| Compound | Symmetry | Theory | Result | experiment |
|---|---|---|---|---|
| Nd2K2OTe2 | I4/mmm | r²SCAN | volume 31 Å³ per atom | - |
| Ni3(PO4)2 (nickel phosphate) | R-3m | r²SCAN+U | volume 10 Å³ per atom | Ni3(PO4)2 (P21/c): volume = 10.65 Å³/atom (diffraction) |
| W2MnCoB2 | Pmn21 | r²SCAN | energy of formation -0.3 eV per atom | - |
| Fe3Co2Si2 | P-4m2 | r²SCAN | net moment 1.3 μB per atom | - |
| Sn4Sr | R-3m | r²SCAN | bulk modulus 40 GPa | - |
| Hf2NiO5 | Cmcm | r²SCAN+U | energy of formation -2.9 eV per atom | - |
| Mn3BaSe4 | Ama2 | r²SCAN | density 4.61 g/cm³; energy above competing phases 29 meV/atom; cohesive energy 4.01 eV/atom | - |
| Sr2Ge2Si | I4122 | r²SCAN | energy of formation -0.5 eV per atom | - |